Computed values

Q: What does r²SCAN give for Ca2Mn3Sb2O12 (R3) (remark: the magnetic order is undecided)?
A: The maximum on-site magnetic moment is 4.08 μB, the saturation magnetisation μ_0M_s is 0.05 T and the energy gain of the FM state over the most stable alternative spin configuration is -18 meV per magnetic atom.

Q: What does r2SCAN+U give for LiCrF$_{5}$ (C2/c)?
A: The maximum on-site magnetic moment is 1.61 μB, the saturation magnetisation μ_0M_s is 0.00 T and the energy gain of the FM state over the most stable alternative spin configuration is -3 meV per magnetic atom.

Task: estimate the r²SCAN result for Fe$_{2}$VO$_{4}$ (P2/m).
Answer: maximum on-site magnetic moment 3.73 μB, saturation magnetisation μ_0M_s 1.14 T, magnitude of the spin polarisation of the Fermi-level density of states 100 % and energy gain of the FM state over the most stable alternative spin configuration -97 meV per magnetic atom
Experimentally, Fe2VO4 (spinel, Fd-3m) has a saturation moment per atom of 0.109 μB (4 K).

Task: estimate the r²SCAN result for Pr$_{2}$CuGaO$_{6}$ (P2$_{1}$/c) (remark: 4f moments left out).
Answer: maximum on-site magnetic moment 1.00 μB, saturation magnetisation μ_0M_s 0.00 T and energy gain of the FM state over the most stable alternative spin configuration -32 meV per magnetic atom

Q: What does r2SCAN+U give for LiVF$_{4}$ (P2$_{1}$/c) (remark: the magnetic order is undecided)?
A: The maximum on-site magnetic moment is 1.51 μB, the saturation magnetisation μ_0M_s is 0.36 T and the energy gain of the FM state over the most stable alternative spin configuration is 0.0 meV per magnetic atom.

Task: estimate the r²SCAN result for LiO2 (Pnma).
Answer: maximum on-site magnetic moment 0.34 μB, saturation magnetisation μ_0M_s 0.43 T, magnitude of the spin polarisation of the Fermi-level density of states 100 % and energy gain of the FM state over the most stable alternative spin configuration 7 meV per magnetic atom

Task: estimate the r2SCAN+U result for KMn(CO$_{3}$)F (P$\bar{6}$c2).
Answer: maximum on-site magnetic moment 4.21 μB, saturation magnetisation μ_0M_s 0.00 T and energy gain of the FM state over the most stable alternative spin configuration -14 meV per magnetic atom

Task: estimate the r²SCAN result for La5Tl3 (I4/mcm).
Answer: maximum on-site magnetic moment 0.25 μB, saturation magnetisation μ_0M_s 0.05 T, magnitude of the spin polarisation of the Fermi-level density of states 37 % and energy gain of the FM state over the most stable alternative spin configuration 30 meV per magnetic atom

Q: What does GGA-PBE give for La$_{2}$MnRhO$_{6}$ (P2$_{1}$/c)?
A: The maximum on-site magnetic moment is 2.93 μB, the saturation magnetisation μ_0M_s is 0.37 T, the magnitude of the spin polarisation of the Fermi-level density of states is 100 % and the energy gain of the FM state over the most stable alternative spin configuration is 1 meV per magnetic atom.
Experiment gives LaRh0.5Mn0.5O3 (perovskite, partially B-site disordered, Pnma) a saturation moment per atom of 0.34 μB (film, 10 K, SQUID magnetometry).

Q: What does r²SCAN give for CoNiGa$_{2}$ (P4/mmm)?
A: The maximum on-site magnetic moment is 0.89 μB, the saturation magnetisation μ_0M_s is 0.21 T, the magnitude of the spin polarisation of the Fermi-level density of states is 8 % and the energy gain of the FM state over the most stable alternative spin configuration is 24 meV per magnetic atom.

Task: estimate the r2SCAN+U+rVV10 result for O3-NaTiO$_{2}$.
Answer: maximum on-site magnetic moment 0.68 μB, saturation magnetisation μ_0M_s 0.00 T and energy gain of the FM state over the most stable alternative spin configuration -17 meV per magnetic atom

Task: estimate the r2SCAN+U+rVV10 result for InVCl$_{3}$ (Imma).
Answer: maximum on-site magnetic moment 2.48 μB, saturation magnetisation μ_0M_s 0.00 T and energy gain of the FM state over the most stable alternative spin configuration -30 meV per magnetic atom

Q: What does r²SCAN give for Rb$_{3}$Gd$_{2}$O$_{5}$ (P2/m)?
A: The maximum on-site magnetic moment is 6.87 μB, the saturation magnetisation μ_0M_s is 0.00 T and the energy gain of the FM state over the most stable alternative spin configuration is -4 meV per magnetic atom.

Q: What does r²SCAN give for MnW$_{2}$O$_{7}$ (R$\bar{3}$)?
A: The maximum on-site magnetic moment is 4.15 μB, the saturation magnetisation μ_0M_s is 0.00 T and the energy gain of the FM state over the most stable alternative spin configuration is -6.2 meV per magnetic atom.

Task: estimate the r²SCAN result for BaMnO$_{4}$ (I4$_{1}$/a).
Answer: maximum on-site magnetic moment 0.79 μB, saturation magnetisation μ_0M_s 0.13 T, magnitude of the spin polarisation of the Fermi-level density of states 100 % and energy gain of the FM state over the most stable alternative spin configuration 7 meV per magnetic atom

Q: What does r2SCAN+U give for Fe$_{6}$O$_{7}$ (R3)?
A: The maximum on-site magnetic moment is 3.99 μB, the saturation magnetisation μ_0M_s is 0.60 T and the energy gain of the FM state over the most stable alternative spin configuration is -133 meV per magnetic atom.